DFT results

Calculations on ordered Si0.125Ge0.875 (P-43m, no. 215) with r²SCAN+rVV10 yield a V/N of 22.4 Å3/atom. Calculations on Zr2TiSSe5 (Cm, no. 8) (at 1 gigapascals) with LDA yield a V/N of 21.5 Å3/atom. With PBE, we obtain for MgCdCu2O4 (P3m1, no. 156) a V/N of 13.1 Å3/atom. With SevenNet-l3i5 (machine-learned potential), we obtain for perovskite TiFeO3 ((100)-plane biaxial strain: +2%) (remark: not the ground state) a V/N of 10.6 Å3/atom. As measured, unstrained TiFeO3 (R-3) has a volume of 10.53 Å³/atom (diffraction). With PBEsol, we obtain for Mg5ZnO6 (C2/m, no. 12) ((001)-plane biaxial strain: -1.2%) a V/N of 9.3 Å3/atom. With GFN1-xTB (tight binding), we obtain for PbSi4CGe4 (R3m, no. 160) a V/N of 21.7 Å3/atom. With PBEsol, we obtain for CdSrF2I2 (R-3m, no. 166) a V/N of 26.5 Å3/atom. With PET-OMat-S (machine-learned potential), we obtain for In4BrClI2 (Cm, no. 8) (at 0.5 gigapascals) a V/N of 34.9 Å3/atom. Calculations on Rb3YF6 (I4/mmm, no. 139) with PBEsol yield a V/N of 23.3 Å3/atom. When it is measured, the volume is 20.16 Å³/atom (diffraction). Calculations on WPBi (Pmn21, no. 31) with PBE yield a V/N of 21.4 Å3/atom. With Tersoff (force field), we obtain for ordered Ge0.125Si0.875 (R3m, no. 160) ((0001)-plane biaxial strain: -1.5%) a V/N of 19.9 Å3/atom. Calculations on Sn (Pm-3m) (at 8 GPa) with PBEsol yield a V/N of 24.8 Å3/atom. In the lab, Sn (I41/amd) at ambient pressure shows a volume of 27.06 Å³/atom (298 K, diffraction).